zirconia (No. 137) / PBE / bulk modulus 165 GPa [experiment: ZrO2 (P21/c): bulk modulus = 187 GPa (single crystal, average of single-crystal elastic constants from Brillouin scattering)]
rock salt lanthanum monosulfide (No. 225) / r2SCAN / bulk modulus 85 GPa [experiment: bulk modulus = 89 GPa]
BiNa2K (No. 225) / r²SCAN+rVV10 / bulk modulus 20 GPa
CaAu6Si2 (I4/mmm) / r2SCAN / bulk modulus 118 GPa
YLiSb2 (No. 129), without spin polarization / r2SCAN / bulk modulus 55 GPa
SnPtLa (No. 187) / r2SCAN / bulk modulus 88 GPa
Ti2NSe (No. 194) / PBE / bulk modulus 166 GPa
Cd4RbAs3 (No. 166) / r²SCAN+rVV10 / bulk modulus 41 GPa
rubidium sulfide (No. 189) / r²SCAN+rVV10 / bulk modulus 21 GPa
NbTl2KTe4 (No. 121) / r²SCAN+rVV10 / bulk modulus 20 GPa
Pb3Tl4Se3S2 (No. 166) / r²SCAN+rVV10 / bulk modulus 30 GPa
RhY3 (No. 62) / PBE / bulk modulus 56 GPa
SrTiGeO5 (C2/c) / r2SCAN / bulk modulus 126 GPa
Cu2LaGe2 (No. 139) / PBE / bulk modulus 93 GPa
NbLiB3 (No. 166) / r2SCAN / bulk modulus 80 GPa
ordered Rb0.5Li0.5SbO3 (No. 162) / r²SCAN+rVV10 / bulk modulus 59 GPa
ZnNi4LiGe2 (No. 123) / r2SCAN / bulk modulus 158 GPa
TaAgS3 (No. 63) / r²SCAN+rVV10 / bulk modulus 98 GPa
AuCd-type PtMo / r2SCAN / bulk modulus 297 GPa
NaF3 (No. 166) / PBE / bulk modulus 25 GPa
U3WO12H3 (No. 146) / r²SCAN+U / bulk modulus 65 GPa
CrTiB2 (No. 38) / r2SCAN / bulk modulus 262 GPa
Zn3Sm (No. 63) / PBE / bulk modulus 66 GPa
Ba(OH)2·H2O (No. 26) / r²SCAN+rVV10 / bulk modulus 43 GPa